formula	space group	case	method	remark	atomic volume [A^3/atom]	experiment
Cu3Au-type Ni<sub>3</sub>Pt	-	-	EAM (force field)	-	11.4	-
monoclinic GeSiO<sub>4</sub>	P2<sub>1</sub>	-	PBEsol	-	14.6	-
trigonal Co<sub>2</sub>Ni<sub>2</sub>CuPd	P3m1	(2,2) superlattice	EAM (force field)	-	12.0	-
trigonal LaLuY<sub>2</sub>O<sub>6</sub>	P3m1	(1,1) superlattice	MACE-MPA-0 (machine-learned potential)	-	14.2	-
hexagonal CsSnP	P6<sub>3</sub>mc	-	PBEsol	-	32.5	-
AgLi2Bi	Fm-3m	-	PBEsol	doubtful: the cell's symmetry or starting geometry may have kept it from a lower structure	18.0	AgLi2Bi (F-43m): volume = 19.10 Å³/atom (diffraction)
ZnCdS2	Pmmn	2 + 2 superlattice	PET-MAD-S 1.6 (machine-learned potential)	-	18.2	-
WMnSrBaO6	F-43m	1 + 1 superlattice	PBEsol	-	13.1	-
Ti<sub>2</sub>InN MAX phase	-	-	PBEsol	-	14.0	-
In3NPSb	P3m1	-	PET-OMat-S (machine-learned potential)	-	25.5	-
Pd2GeSi	Pmn21	-	PBE	-	15.8	-
Cd2ZnN2	I4/mmm	-	PBEsol	-	14.5	-
triclinic Ge<sub>2</sub>SnSiO<sub>8</sub>	P1	(1,1) superlattice	PBE	-	16.2	-
Pb3CdTe2Se2	Cm	1 + 1 superlattice	LDA	-	28.1	-
BaSrNbTiO6	P4/mmm	2 + 2 superlattice	PBEsol	-	12.8	-
orthorhombic Fe<sub>2</sub>CoPt	Pmmm	-	EAM (force field)	-	11.9	-
monoclinic In<sub>4</sub>AlGaN<sub>6</sub>	Pc	(2,2) superlattice	PET-OMAD-S+D3(BJ) (machine-learned potential)	-	13.7	-
rhombohedral LaAgO<sub>2</sub>	R-3m	-	SevenNet-0 (machine-learned potential)	-	19.8	-
monoclinic Zr<sub>2</sub>Sn<sub>2</sub>S<sub>4</sub>SeTe<sub>3</sub>	Cm	(1,1) superlattice	PBEsol	-	27.4	-
orthorhombic YAlSi	Cmcm	-	PBE	-	19.7	volume = 19.57 Å³/atom (diffraction)
orthorhombic MnCo<sub>3</sub>	Pmm2	-	PBE	doubtful	10.7	-
hexagonal WS<sub>2</sub>	P6<sub>3</sub>/mmc	-	LDA	-	17.1	volume = 17.68 Å³/atom (diffraction)
AlGaP2	P3m1	3 + 3 superlattice	GFN1-xTB (tight binding)	-	22.0	-
monoclinic NbPbSi<sub>2</sub>C<sub>2</sub>Sn<sub>2</sub>	Pm	(2,2) superlattice	PBEsol	-	17.5	-